DFT results

crystal; space group; system; theory; remark; calculated band gap [eV]; measured
SiC; Imm2; +2.25% biaxial strain in the (010) plane, other dimensions held; HSE06; -; 1.23; unstrained SiC (phase not stated): band gap 3.3 eV
monoclinic Ag3As11; Cm; (001) in-plane biaxial strain of +1%; HSE06; -; 0.87; -
orthorhombic Fr3CsBr4Cl4; Amm2; -; HSE06; -; 3.76; -
tetragonal GdIr2Ga2; I4/mmm; uniaxial strain ∥ [001]: +2%, transverse dimensions constant; PBEsol; -; 0.00; -
tetragonal MgCo3Al2; P4/mmm; -; HSE06; -; 0.00; -
trigonal CdS (cadmium sulfide); P3_121; -; HSE06; doubtful; 1.50; CdS (hexagonal, P63mc): band gap 2.42 eV
TiSnPtS6; P3m1; +5.4% shear strain between [1-100] and [11-20]; HSE06+D3(BJ); -; 0.69; -
tetragonal WRu4Al3; I4/mmm; -; MS-PBEl; -; 0.00; -
Ta3Nb2N5; P-6m2; -; r²SCAN; -; 0.00; -
trigonal PdAg2; P-3m1; -; HSE06; -; 0.00; -
orthorhombic Y2Sc2GaN5; Immm; at the lattice parameters of Y2Sc2InN5; r²SCAN; -; 0.95; -
Mn2As; P4/nmm; -; LAK; -; 0.00; -
tetragonal CaMg2NAs; P4/mmm; at the lattice parameters of CaMg2NSb; N12-SX; -; 0.54; -
rhombohedral W4Rh; R-3m; -; PBEsol; -; 0.00; -
chalcopyrite copper gallium sulfide; -; -; PBEsol; -; 0.80; band gap 2.4 eV (chalcopyrite)
monoclinic Mn2GaC; C2/m; -; HSE06; -; 0.00; -